Calculations on C12H8AgN5O3 (C2) (at 1.5 GPa) with HSE06+D3 yield a calculated smallest direct gap of 3.175 eV.
With PBEsol+DMFT, we obtain for Co3 Fe1 Pt1 (P2_1/m) (-0.75% equibiaxial strain in (001)) a largest lasting moment of a d shell in the paramagnet of 2.079 μB and a largest instantaneous moment of a d shell of 2.527 μB.
With MACE-MPA-0 (machine-learned potential), we obtain for Bi2 Mg1 O6 (P-31m) a lowest optical phonon at the zone centre (negative if imaginary) of 40.38 cm⁻¹.
Calculations on Ge1 Mg6 O8 (Fm-3m) (-0.8% equibiaxial strain in (001)) with GGA-PBEsol (remark: doubtful) yield a hole mass (harmonic mean over directions) of 1.492 m_e.
With GGA-PBEsol, we obtain for As2 B3 N1 (P3m1) a volume of 11.1 Å³/atom.
Calculations on Co5 Ni1 Pt4 (Pmmm) with GGA-PBEsol yield a volume of 12.5 Å³/atom.
With HSE06+D3, we obtain for Ge1 S2 (P2_1/c) a calculated smallest direct gap of 3.908 eV.
Calculations on Cu1 F6 La1 (R-3m) (in the AcCuF6 lattice) with PBEsol+DMFT yield a calculated band gap of 4.69 eV.
Calculations on Mo3 S6 Te2 Ti1 (P3m1) (in the ZrMo3S6Te2 lattice) with DFT-LDA yield a density of states within about 0.4 eV of the Fermi level of 0.236 states/eV per atom.
Calculations on ordered Ga0.2Al0.8N (I-4) (ε_[110] = +1%, uniaxial) with GGA-PBEsol yield a lattice constant c of 4.380 Å, a density of 3.845 g/cm³, a mean distance to the nearest neighbour of 1.900 Å, a shortest distance from Ga to its first shell of neighbours of 1.954 Å, a longest distance from Ga to its first shell of neighbours of 1.957 Å and a mean transverse strain of -0.296 %.
Calculations on Co4 Fe2 Pd1 (R3m) with r²SCAN yield a density of states within about 0.2 eV of the Fermi level of 0.784 states/eV per atom, a spin polarisation near the Fermi level of -64.60 % and a largest spin moment on one atom of 2.798 μB.
With PET-OMat-S (machine-learned potential), we obtain for Ge1 La1 N1 Ni1 (P4/nmm) a volume of 16.2 Å³/atom.
Calculations on ordered Ta0.5Nb0.5As (Imm2) (+2.4% equibiaxial strain in (001)) with r²SCAN (remark: without LO-TO splitting) yield a highest zone-center phonon frequency of 253 cm-1.
With rev-vdW-DF2, we obtain for As8 Te3 (R-3m) (-4.5% equibiaxial strain in (0001)) a density of states within about 0.4 eV of the Fermi level of 0.286 states/eV per atom, an energy relative to the unstrained cell of 31.52 meV/atom and a mean in-plane stress, positive in tension of -4.271 GPa.
With r²SCAN, we obtain for Cr1 Mg3 O6 (R3) a lattice constant a of 5.062 Å, a lattice constant c of 13.41 Å, a density of 3.698 g/cm³ and a mean distance to the nearest neighbour of 1.879 Å.
Calculations on Ir2AgZn5 (I4/mmm) (+0.5% uniaxial strain along [100]) with GGA-PBEsol yield a calculated band gap of 0.00 eV.
With HSE06+D3, we obtain for triclinic rubrene (C42H28) (P-1) a volume of 9.6 Å³/atom. Experiment gives it a volume of 9.95 Å³/atom (123 K, diffraction).
With rev-vdW-DF2, we obtain for 1T-NbS2 (P-3m1) (+2.4% uniaxial strain along [1-100]) a calculated band gap of 0.00 eV. As measured, unstrained NbS2 (2H, P63/mmc) has a band gap of 0 eV (a metal, no gap).
Calculations on Al2 Cd1 O4 (P-42m) with MACE-MPA-0 (machine-learned potential) yield a bulk modulus of 103 GPa.
With GGA-PBEsol, we obtain for Hf1 S6 Se2 Sn3 (C2) a volume of 23.8 Å³/atom.
With r²SCAN, we obtain for B4 Cu2 Mo1 (Immm) (ε_[010] = +0.75%, uniaxial) a lattice constant a of 3.041 Å, a lattice constant b of 3.225 Å, a lattice constant c of 12.74 Å, a density of 7.079 g/cm³, a mean distance to the nearest neighbour of 1.949 Å and a shortest distance from Cu to its first shell of neighbours of 2.152 Å.
With PET-OMAD-S (machine-learned potential), we obtain for Hg1 Pb3 Se4 (P4/mmm) a shear modulus (Hill average) of 20.51 GPa, a Young's modulus (Hill average) of 54.25 GPa, an elastic constant C11 of 76.22 GPa, an elastic constant C12 of 50.52 GPa, an elastic constant C13 of 24.82 GPa and an elastic constant C33 of 106.2 GPa.
Calculations on cubic perovskite LaFeO3 with GGA-PBEsol (remark: doubtful) yield a volume of 11.0 Å³/atom. Experiment gives LaFeO3 (Pnma) a volume of 12.10 Å³/atom (50 K, diffraction).
Calculations on Cu3 P1 S4 (P-43m) with vdW-DF-cx yield a volume of 17.4 Å³/atom. In the lab, Cu3 P1 S4 (Pmn21) shows a volume of 17.52 Å³/atom (diffraction).
Calculations on As1 Bi1 Nb1 Ta1 (Cm) with GGA-PBEsol yield a density of states within about 0.2 eV of the Fermi level of 0.265 states/eV per atom.
With PET-OMat-S (machine-learned potential), we obtain for Sr2CN2H2 (P-3m1) a shear modulus (Hill average) of 21.62 GPa, a Young's modulus (Hill average) of 55.66 GPa, an elastic constant C11 of 76.33 GPa, an elastic constant C12 of 16.38 GPa, an elastic constant C13 of 29.48 GPa and an elastic constant C33 of 95.02 GPa.
Calculations on ordered Si0.5Ge0.3Sn0.2 (Cm) (ε_[001] = +1.5%, uniaxial) with GGA-PBEsol yield an energy relative to the unstrained cell of 2.147 meV/atom and a uniaxial stress, positive in tension of 2.034 GPa.
With GLLB-SC, we obtain for C4H4O2 (P-1) (at 1 GPa) (remark: doubtful) a hole mass (harmonic mean over directions) of 3.111 m_e.
Calculations on C1 N1 Zr2 (C2/m) (in the Ti2CN lattice) with r²SCAN yield a mean distance to the nearest neighbour of 2.135 Å and a mean distance from the Zr site to its 6 nearest neighbours of 2.142 Å.
Calculations on LaNiO6I (P312) with HISS yield a net magnetic moment of 0.22 μB/atom.
With PET-OMAD-S (machine-learned potential), we obtain for Mg1 Se5 Te2 Zn6 (R3m) (+1.6% equibiaxial strain in (0001)) a volume of 25.0 Å³/atom.
With DFT-LDA, we obtain for C3H5NSe2 (P-1) a volume of 11.6 Å³/atom.